Simulation summary

With HSE, we obtain for Cd2Zn3S2Se3 (space group Imm2) (-2.25% uniaxial strain along [010]) a calculated smallest direct gap of 2.051 eV. With GGA-PBEsol, we obtain for Föppl-structure lithium peroxide ((11-20)-plane biaxial strain: +2%) a calculated smallest direct gap of 2.103 eV. When unstrained LiO (P63/mmc) is measured, the optical gap is 3.0 eV (powder, 295 K, UV/Vis diffuse reflectance). With r²SCANh, we obtain for ordered In0.6Ga0.4P (space group I-4m2, #119) a calculated smallest direct gap of 1.761 eV. Calculations on Cs2GeCl4Br2 (space group I4/mmm) with RS-DDH yield a calculated smallest direct gap of 4.471 eV. Calculations on HgGa2S2Se2 (space group C2, #5) (pressure: 3 GPa) with GW (G₀W₀@r²SCAN) yield a calculated smallest direct gap of 2.490 eV. Calculations on CdHg2Zn2Se5 (space group R3m, #160) with B1WC yield a calculated smallest direct gap of 0.590 eV. Calculations on CsRb2Au3 (space group P4/mmm, #123) with r²SCAN yield a calculated smallest direct gap of 1.842 eV. Calculations on BaPtF (space group R-3m, #166) with HSE yield a calculated smallest direct gap of 1.587 eV.